Simulation summary

When AuAsTe (C2/m, #12) is calculated with r2SCAN+rVV10, the volume is 28 Å³/atom. When LaPt₅Ge₂ (I4/mmm, #139) is calculated with r²SCAN, the volume is 17 Å³/atom. We ran HSE06+D3 on Ba₂CdAs₂ (Cmc2₁, #36) and found that its volume is 31 Å³/atom. As measured, it has a volume of 32.18 Å³/atom (150 K, diffraction). We ran r²SCAN on Ba₂₄MnMo₇O₄₈ (P1, #1) and found that its volume is 16 Å³/atom.